compound	symmetry	system	experimental value	functional	remark	result
ZnO	F-43m	-2.4% uniaxial strain along [110]	unstrained ZnO (P63mc): highest zone-centre phonon 551.7 cm⁻¹ (single crystal, 10 K, inelastic neutron scattering)	DFT-r2SCAN	without LO-TO splitting	top optical phonon 407 cm⁻¹
trigonal AgSnGaF₆	No. 149	-3% biaxial strain in the (11-20) plane, other dimensions held	-	HSE03	-	calculated band gap 3.70 eV
monoclinic Ba₄Zn₂BiAsSb₂	No. 6	-	-	DFT-HSE06	-	calculated smallest direct gap 0.806 eV
tetragonal Zr₂Pd₃Ag	No. 99	-	-	DFT-PBEsol	-	resistivity at 300 K 9.8 μΩ cm
rhombohedral BaPt₂Cd	No. 166	-	-	rMS-RPBEl	-	energy of formation -0.51 eV per atom
monoclinic InGa₄AsN₃Sb	No. 8	-	-	PET-OMAD-S (machine-learned potential)	-	transverse speed of sound in a polycrystal 2.697 km/s; elastic Debye temperature 350.9 K
K2PdH6	Fm-3m	on the lattice of Rb2PdH6	-	r2SCAN+D3(BJ)-ATM	-	static permittivity 6.6
rhombohedral SrAgNiZn	No. 160	-	-	DFT-r2SCAN	-	density of states within about 0.2 eV of the Fermi level 0.497 states/eV per atom; mean Fermi velocity 5.104 10⁵ m/s; Drude plasma energy (mean over directions) 4.287 eV; Drude plasma energy (in the basal plane) 4.989 eV; Drude plasma energy (along c) 2.314 eV; resistivity times mean free path, ρλ (mean over directions) 15.92 10⁻¹⁶ Ω m²